DFT results

| Formula | Symmetry | Case | Method | Remark | Result | experimental value |
|---|---|---|---|---|---|---|
| cubic ZrTe3O8 | Ia-3 | - | r2SCAN0 | - | calculated band-gap energy 6.3 eV | - |
| orthorhombic gadolinium monosilicide (GdSi) | Pnma | - | r²SCAN | - | volume 22 Å3/atom | volume = 22.12 Å³/atom (diffraction) |
| fcc iridium | - | - | PET-OMAD, Reuss's bound at 300 K, on a structure that the potential relaxed and DFT didn't | - | bulk modulus 354 GPa | bulk modulus = 339 GPa (fcc, high-pressure powder XRD) |
| chalcopyrite copper gallium selenide | - | - | r2SCAN, at 300 K with vibrations | - | volume 22 Å3/atom | volume = 21.76 Å³/atom (293 K, diffraction) |
| TiOCl | Pmmn | - | rev-vdW-DF2, Reuss's bound, as under hydrostatic pressure | - | bulk modulus 27 GPa | bulk modulus = 31 GPa (orthorhombic layered oxyhalide, ambient-pressure phase, 300 K, synchrotron x-ray powder diffraction) |
| zinc-blende AlAs | F-43m | - | r²SCAN | without LO-TO splitting | highest-frequency Γ mode without LO–TO splitting 358 1/cm | highest zone-centre phonon = 363 cm⁻¹ (zinc blende, Raman) |
| tetragonal copper indium ditelluride (CuInTe2) | I-42d | cell and ions relaxed in r2SCAN+rVV10 | r2SCANh | - | calculated smallest direct gap 1.01 eV | band gap = 0.96 eV (chalcopyrite, 300 K) |
| orthorhombic gadolinium ferrite | - | - | HSE06 | - | cell length a 5.607 Å; lattice parameter b 7.670 Å; lattice parameter c 5.341 Å | a = 5.578 Å (powder XRD, on the paper's own axes) |